DFT results

crystal & space group & system & functional & volume [Å^3/atom] & experimental value \\
\hline
Pt2B & P63/mmc & +0.75% biaxial strain in the (0001) plane & HISS+SOC & 12.6 & - \\
CuZn₂GaTe₄ & I4̄2m & (100) biaxial strain, ε = -1.6% & MACE-MPA-0 (machine-learned potential) & 28.8 & - \\
SrCaAu₂Zn & Imm2 & - & r²SCAN+SOC & 24.3 & - \\
Ga₃P₂Bi & P3m1 & - & PBEsol+D3(BJ) & 22.8 & - \\
Tl₂VF₆ & Fm3̄m & - & r2SCAN meta-GGA & 17.1 & - \\
MoTiCN & R3m & at p = 7.5 GPa & HSE06 hybrid DFT & 9.6 & - \\
Sc₄As₃Te & Cmmm & - & DFT-LDA & 20.4 & - \\
TlZrS₂Cl & P2₁/m & - & HSE06 hybrid DFT & 27.4 & - \\
indium tantalate & C2/m & - & MACE-MPA-0 (machine-learned potential) & 14.8 & InTaO4 (P2/c): volume = 11.98 Å³/atom (diffraction) \\
Nb₆MoW₃ & Amm2 & - & HISS & 16.8 & - \\
rhombohedral potassium niobate & - & (112̄0) biaxial strain, ε = +1.6% & PET-OMat-S+D3(BJ) (machine-learned potential) & 13.6 & unstrained KNbO3 (P4mm): volume = 12.98 Å³/atom (diffraction) \\
rhodium aluminide & P4/mmm & - & MS0 & 13.1 & - \\